DFT results

Within B3LYP+SOC, KLiGeF6 (P312) is found to have a calculated E_gap of 8.98 eV. Within HSE06, MgAl2Se4 spinel is found to have a crystallographic density D_x of 4.220 g/cm³, an average nearest-neighbor distance ⟨d_NN⟩ of 2.551 Å, a unit-cell edge length a of 10.74 Å and an average distance from the Al site to its 6 nearest neighbors of 2.566 Å. Within HSE06, TlBr2I (P6_3/mmc) is found to have a calculated minimum direct band gap of 2.829 eV and a hole conductivity effective mass (directional harmonic mean) of 1.831 mₑ. Within HSE06, Hf8CN (Fm-3m) (same cell size and shape as Ti8CN) is found to have a lowest Γ-point phonon frequency excluding acoustic modes (imaginary reported as negative) of 36.18 1/cm. GaAsO3 (R3m) was studied in r²SCAN, where its E_f equals -1.59 eV/atom. In2AlN3 (P6_3mc) was studied in PBEsol (remark: without LO-TO splitting), where its highest optical phonon frequency at Γ equals 778 1/cm. CuAu-type MnRh was studied in PBEsol, where its net magnetic moment μ equals 2.01 Bohr magnetons per atom. Within DD-PBE0, InSbO4 (Cmcm) is found to have a calculated minimum direct band gap of 3.630 eV. ordered In0.2Ga0.2Al0.6As (Imm2) was studied in LAK (remark: doubtful: it includes the strain energy of another functional's geometry), where its E_f equals -0.52 eV/atom. Ti4MoWC4 (Pm) (+1.5% biaxial strain in the (001) plane) was studied in r²SCAN, where its DOS near E_F (about ±0.2 eV) equals 0.302 states/eV per atom, its strain-induced change in total energy equals 7.628 meV per atom and its average of the two in-plane principal stresses (tension taken as positive) equals 6.687 GPa. Within r2SCAN+rVV10, Sr2Mn2OSe2F2 (I4/mmm) is found to have a net magnetic moment μ of 0.00 Bohr magnetons per atom. Nb3In (Pm-3n) (biaxially strained by +1% in the (110) plane) was studied in MS-B86bl, where its DOS near E_F (about ±0.2 eV) equals 1.429 states/eV per atom, its strain-induced change in total energy equals -0.265 meV per atom and its average of the two in-plane principal stresses (tension taken as positive) equals 0.399 GPa. ZrAuPb (P-6m2) was studied in PBEsol, where its G_VRH equals 33.58 GPa, its E_Hill equals 91.18 GPa, its elastic stiffness coefficient c11 equals 168.8 GPa, its elastic stiffness coefficient c12 equals 120.5 GPa, its elastic stiffness coefficient c13 equals 71.84 GPa and its elastic stiffness coefficient c33 equals 126.4 GPa. MnSe (Cmc2_1) was studied in HSE06, where its calculated E_gap equals 3.19 eV. In the lab, MnSe (NaCl type, Fm-3m) shows a band gap of 2.5 eV. Pd2InF8 (C2/m) (+1% axial strain in the [010] direction) was studied in PBEsol, where its lowest Γ-point phonon frequency excluding acoustic modes (imaginary reported as negative) equals 56.84 1/cm. Ba2OTe (P4/nmm) was studied in PET-OMat-S (machine-learned potential), where its atomic volume equals 33.3 Å^3/atom. Experiment gives Ba2OTe (P4/nmm) a volume of 31.49 Å³/atom (200 K, diffraction).